compound & case & method & calculated widest gap near the Fermi level [eV] & calculated gap between filled and empty levels [eV] & experiment \\
\hline
hexagonal cadmium(II) telluride & Zn substituting for Cd (ZnCd), 1/18 substitution & hybrid DFT (HSE06) & 1.632 & 1.632 & CdTe (P63mc): band gap 1.47 eV (film, UV-Vis absorption) \\